| Crystal | Symmetry | System | Theory | Volume [Å³/atom] | measured |
|---|---|---|---|---|---|
| Ge1 Hg1 Mg1 O3 | Pmm2, No. 25 | at 12 GPa | AM05 | 11.5 | - |
| famatinite-type Ga3AlAs4 | - | +0.5% biaxial strain in the (100) plane | DFT-r2SCAN | 22.9 | - |
| bcc Na | - | - | r2SCAN+SOC | 37.7 | volume 39.49 Å³/atom (293 K, diffraction) |
| Al1 As4 B1 Ga2 | Pm, No. 6 | +0.75% uniaxial strain along [100] | DFT-PBE | 21.2 | - |